crystal	space group	system	theory	remark	mean atomic volume [Å3/atom]	measured
Ge₃Pb	P4̄m2, No. 115	-	WC	-	27.0	-
tetragonal Ruddlesden-Popper Hf₂O₇Sr₃	-	(001) in-plane biaxial strain of -0.8%	r2SCAN	-	14.5	-
InN₄ScY₂	R3m, No. 160	-	PET-OMat-S+D3(BJ) (machine-learned potential)	-	13.1	-
N₅Nb₄Zr	R3̄m, No. 166	-	PBEsol	-	10.7	-
Cs5Cl4I	P4/mmm	-	PET-OMAD-S (machine-learned potential)	-	41.8	-
I₂Se₁₆Ta₃V	F222, No. 22	-	PBEsol	-	25.5	-
Fe₃Mn	P4/mmm, No. 123	(110) in-plane biaxial strain of -1%	SevenNet-l3i5 (machine-learned potential)	doubtful: it relaxed to a cell whose proportions differ from the given one's by over 8%	11.1	-
Sc8P3I3	C2/m	-	r2SCAN	-	23.8	-
B₃Ga₂N₆Sc	R3, No. 146	pressurized to 3 GPa	rev-vdW-DF2	-	10.4	-
C₂HfN₆Nb₇	Pmm2, No. 25	pressurized to 10 GPa	revTPSS	-	10.8	-
Cd2PI	P3m1	-2.4% biaxial strain in the (0001) plane	LDA	-	29.2	-
Rb2FBr	P4/mbm	at 2 GPa	PET-OMAD-S (machine-learned potential)	-	26.9	-
hexagonal boron nitride	-	(0001) in-plane biaxial strain of -0.5%	rev-vdW-DF2	-	8.8	unstrained BN (P63/mmc): volume = 9.04 Å³/atom (diffraction)
N₄PSc₅	I4/m, No. 87	(001) in-plane biaxial strain of +2.25%	PBE	-	13.4	-
CdIn₂O₆Si	P6̄m2, No. 187	-	PBEsol	-	12.7	-
cadmium indium oxide (CdIn₂O₄)	Imma, No. 74	(001) in-plane biaxial strain of -0.75%	MACE-MPA-0 (machine-learned potential)	-	14.3	unstrained CdIn2O4 (Fd-3m): volume = 13.75 Å³/atom (diffraction)